MnPTe3 (C2/m, monoclinic)
functional: vdW-DF
mean density of states in a window of roughly ±0.2 eV centred on E_F: 0.376 states/eV per atom
maximum spin magnetic moment on a single atom: 2.823 μB

Hf2CN (P4/mmm)
functional: PET-MAD-S 1.6 (machine-learned potential)
remark: without LO-TO splitting
maximum zone-center phonon frequency (no LO-TO splitting): 518 1/cm

NbWAsP3 (Cm), -1.2% biaxial strain in the (001) plane
functional: PET-OMAD-S (machine-learned potential)
atomic volume: 15 Å^3/atom

rutile HfO2
functional: PBEsol
atomic volume: 12 Å^3/atom
lab value: HfO2 (P21/c): volume = 11.53 Å³/atom (diffraction)

ZnCdAl (P4mm, tetragonal)
functional: PBEsol
remark: doubtful: the cell is unstable against strain in DFT
second-order elastic constant C11: 101.3 GPa
second-order elastic constant C12: 46.41 GPa
second-order elastic constant C13: 49.11 GPa
second-order elastic constant C33: 125.1 GPa
second-order elastic constant C44: -18.50 GPa

Al6Te7 (P2_1/m, monoclinic)
functional: LDA
remark: doubtful: it includes the strain energy of another functional's geometry
formation enthalpy: -0.3 eV atom⁻¹

CoP (Fm-3m, cubic)
functional: LAK
calculated VBM–CBM gap: 0.0 eV

Zr2TaC (P63/mmc)
functional: PBEsol
atomic volume: 17 Å^3/atom